Simulation summary

## Li2Cr2(PO4)3 (space group P-1)
r2SCAN+rVV10 results
remark: the magnetic order is undecided
largest atomic moment: 2.21 μB
magnetisation: 0.27 T
lead of parallel spins over the best other order: 4 meV per magnetic atom

## Mn4Fe2Ga3 (space group I4/mmm)
r²SCAN results
largest atomic moment: 3.66 μB
magnetisation: 0.00 T
size of the spin polarisation at Fermi level: 0.00 %
lead of parallel spins over the best other order: -77 meV per magnetic atom

## LiTlNiF₆ (space group #102)
r2SCAN+U results
largest atomic moment: 1.75 μB
magnetisation: 0.00 T
lead of parallel spins over the best other order: -1 meV per magnetic atom

## Mg₃Cr₂O₇ (space group #36)
r2SCAN+U results
largest atomic moment: 1.64 μB
magnetisation: 0.00 T
lead of parallel spins over the best other order: -4 meV per magnetic atom

## Ba₄RhO₆ (space group #139)
r²SCAN results
remark: the magnetic order is undecided
largest atomic moment: 0.54 μB
magnetisation: 0.07 T
size of the spin polarisation at Fermi level: 83 %
lead of parallel spins over the best other order: 0.0 meV per magnetic atom

## CrTiN₂ (space group #166)
r2SCAN+U results
largest atomic moment: 2.33 μB
magnetisation: 0.63 T
size of the spin polarisation at Fermi level: 85 %
lead of parallel spins over the best other order: 94 meV per magnetic atom

## CuNbO₃F (space group #2)
r2SCAN+U results
largest atomic moment: 0.73 μB
magnetisation: 0.00 T
lead of parallel spins over the best other order: -2 meV per magnetic atom

## Ca₃V₂Si₃O₁₂ garnet
r2SCAN+U results
remark: the magnetic order is undecided
largest atomic moment: 1.56 μB
magnetisation: 0.21 T
lead of parallel spins over the best other order: 0.0 meV per magnetic atom

## Ti₂Co (space group #227)
r²SCAN results
largest atomic moment: 0.83 μB
magnetisation: 0.00 T
size of the spin polarisation at Fermi level: 0.00 %
lead of parallel spins over the best other order: -14 meV per magnetic atom

## MgFeGeO₄ (space group #62)
r2SCAN+U results
largest atomic moment: 3.46 μB
magnetisation: 0.00 T
lead of parallel spins over the best other order: -14 meV per magnetic atom

## HfVF₆ (space group #225)
r²SCAN results
largest atomic moment: 2.25 μB
magnetisation: 0.00 T
lead of parallel spins over the best other order: -4 meV per magnetic atom

## MnCr₂O₈ (space group #58)
r2SCAN+U results
largest atomic moment: 2.55 μB
magnetisation: 0.00 T
lead of parallel spins over the best other order: -10 meV per magnetic atom

## Li₃RuO₄ (space group #13)
r²SCAN results
largest atomic moment: 1.44 μB
magnetisation: 0.00 T
lead of parallel spins over the best other order: -28 meV per magnetic atom

## Ti6In2O (space group C2/m)
r²SCAN results
largest atomic moment: 0.51 μB
magnetisation: 0.00 T
size of the spin polarisation at Fermi level: 0.00 %
lead of parallel spins over the best other order: -19 meV per magnetic atom

## NdCoSi (space group #129)
r²SCAN results
remark: 4f moments left out
largest atomic moment: 0.87 μB
magnetisation: 0.00 T
size of the spin polarisation at Fermi level: 0.00 %
lead of parallel spins over the best other order: -11 meV per magnetic atom

## Zn₃MnSe₄ (space group #215)
r²SCAN results
largest atomic moment: 4.28 μB
magnetisation: 0.00 T
lead of parallel spins over the best other order: -10 meV per magnetic atom

## Pm₃Tm (space group #194)
r²SCAN results
remark: 4f moments left out
largest atomic moment: 0.20 μB
magnetisation: 0.00 T
size of the spin polarisation at Fermi level: 0.00 %
lead of parallel spins over the best other order: -7 meV per magnetic atom

## silver hexachlororhenate (space group #148)
r2SCAN+rVV10 results
largest atomic moment: 1.78 μB
magnetisation: 0.00 T
lead of parallel spins over the best other order: -20 meV per magnetic atom

## KNiAsO₄ (space group #148)
r2SCAN+U results
largest atomic moment: 1.71 μB
magnetisation: 0.00 T
lead of parallel spins over the best other order: -5 meV per magnetic atom
lab value: ordered moment 1.8 μB (for Ni, neutron powder diffraction)

## Sc₂Fe₃Ir (space group #194)
r²SCAN results
largest atomic moment: 2.70 μB
magnetisation: 0.82 T
size of the spin polarisation at Fermi level: 10 %
lead of parallel spins over the best other order: 52 meV per magnetic atom

## Ga₄V₂O₉ (space group #15)
r2SCAN+U results
remark: the magnetic order is undecided
largest atomic moment: 1.51 μB
magnetisation: 0.32 T
lead of parallel spins over the best other order: -1 meV per magnetic atom

## Cu₄Mg₂V₆O₂₁ (space group #1)
r2SCAN+U results
remark: the magnetic order is undecided
largest atomic moment: 0.73 μB
magnetisation: 0.05 T
lead of parallel spins over the best other order: -4 meV per magnetic atom

## calcite-type iron borate (space group #167)
r2SCAN+U results
largest atomic moment: 4.05 μB
magnetisation: 0.00 T
lead of parallel spins over the best other order: -111 meV per magnetic atom
lab value: ordered moment 4.7 μB (for Fe, 77 K), saturation magnetisation 0.0115 T (300 K, weak net magnetisation of antiferromagnet)

## cavoite (CaV₃O₇)
r2SCAN+U results
remark: the magnetic order is undecided
largest atomic moment: 0.71 μB
magnetisation: 0.00 T
lead of parallel spins over the best other order: -1 meV per magnetic atom

## Sr₂NiSi (space group #11)
r²SCAN results
remark: the magnetic order is undecided
largest atomic moment: 0.17 μB
magnetisation: 0.00 T
size of the spin polarisation at Fermi level: 52 %
lead of parallel spins over the best other order: 3 meV per magnetic atom

## NaCa₂OsO₆ (space group #4)
r²SCAN results
largest atomic moment: 0.44 μB
magnetisation: 0.09 T
size of the spin polarisation at Fermi level: 100 %
lead of parallel spins over the best other order: 17 meV per magnetic atom

## Tl₂MnSnSe₄ (space group #121)
r2SCAN+rVV10 results
largest atomic moment: 4.32 μB
magnetisation: 0.00 T
lead of parallel spins over the best other order: -15 meV per magnetic atom

## Mn₃Se₂S₄ (space group #61)
r²SCAN results
largest atomic moment: 4.29 μB
magnetisation: 0.00 T
lead of parallel spins over the best other order: -107 meV per magnetic atom

## Tb₂Co₃Ge₅ (space group #72)
r²SCAN results
remark: 4f moments left out
largest atomic moment: 0.94 μB
magnetisation: 0.07 T
size of the spin polarisation at Fermi level: 10 %
lead of parallel spins over the best other order: 6 meV per magnetic atom

## Tc₂CoSn₃ (space group #65)
r²SCAN results
largest atomic moment: 1.48 μB
magnetisation: 0.00 T
size of the spin polarisation at Fermi level: 0.00 %
lead of parallel spins over the best other order: -80 meV per magnetic atom

## Co3Al2Si (space group P-3m1)
r²SCAN results
largest atomic moment: 0.66 μB
magnetisation: 0.26 T
size of the spin polarisation at Fermi level: 55 %
lead of parallel spins over the best other order: 9 meV per magnetic atom

## Magnéli phase V₅O₉
r2SCAN+rVV10 results
largest atomic moment: 1.28 μB
magnetisation: 0.59 T
lead of parallel spins over the best other order: 18 meV per magnetic atom